Computed values

Compound & Space group & System & Theory & Remark & Result & lab value \\
\hline
ZnGa3AsTe4 & P1 & on the lattice of ZnIn3AsTe4 & AK13 & - & calculated electronic band gap 1.15 eV & - \\
monoclinic LiAsO$_{2}$ (lithium metaarsenite) & P2$_{1}$/m & - & DFT-LDA & doubtful: it relaxed to a cell whose proportions differ from the given one's by over 8% & m$_{e}$* 0.80 m0 & - \\
tetragonal Ni$_{3}$Sb & I4/mmm & - & DFT (PBEsol) & - & bulk modulus B$_{0}$ 194 GPa & - \\
orthorhombic BrI$_{2}$PbTl & Pmmm & at 2 GPa & GLLB-SC & - & m$_{e}$* 0.57 m0 & - \\
Zr4MoN4 & I4/m & - & PET-OMAD-S (machine-learned potential) & - & cell volume per atom 12.4 Å^3/atom & - \\
monoclinic Ge$_{4}$Ti$_{3}$Zr$_{2}$ & P2$_{1}$/c & +0.8% biaxial strain in the (001) plane & DFT (PBEsol) & - & cell volume per atom 16.9 Å^3/atom & - \\
monoclinic Ag$_{2}$Ba$_{2}$SeTe$_{2}$ & C2/m & - & MACE-MPA-0+D3(BJ) (machine-learned potential) & without LO-TO splitting & ω$_{max}$(Γ) 160 cm^-1 & - \\
NiPt2Cu3 & Pmmm & - & HSE12s & - & magnetic moment per atom 0.29 μB per atom & - \\
orthorhombic Co$_{3}$FeMn$_{4}$ & Pmmm & - & PBEsol+DMFT & - & largest screened d-shell local moment in the paramagnetic phase 3.071 μB; largest instantaneous d-shell magnetic moment 3.346 μB & - \\
orthorhombic Mn$_{5}$V$_{3}$ & Cmmm & - & MACE-MPA-0 (machine-learned potential) & - & formation enthalpy -0.22 eV atom⁻¹ & - \\
C1b MnPtSn & - & - & HSE03 & - & density of states within about 0.2 eV of the Fermi energy 0.463 states/eV per atom; spin polarisation near the Fermi level -20.96 %; maximum atom-resolved spin moment 4.330 μB & ordered moment 3.52 μB (cubic half-Heusler, for Mn, 2 K, powder neutron diffraction) \\
orthorhombic La$_{2}$LuSn$_{2}$ & Immm & - & HSE06 hybrid DFT & - & formation enthalpy -0.81 eV atom⁻¹ & - \\
tetragonal AsNa$_{2}$O$_{4}$Tl & I$\bar{4}$2m & - & DSH & - & calculated electronic band gap 5.72 eV & - \\
hexagonal CrHo$_{3}$MnSe$_{7}$ & P6$_{3}$ & - & DFT (PBE) & - & formation enthalpy -1.52 eV atom⁻¹ & - \\
monoclinic BiTaO$_{4}$ (bismuth tantalate) & P2/c & - & SevenNet-l3i5+D3(BJ) (machine-learned potential) & - & cell volume per atom 13.4 Å^3/atom & BiTaO4 (Pnna): volume 13.72 Å³/atom (diffraction) \\
triclinic BaGeLi$_{2}$SSe$_{3}$ & P1 & - & LAK & doubtful: it includes the strain energy of another functional's geometry & formation enthalpy -1.36 eV atom⁻¹ & - \\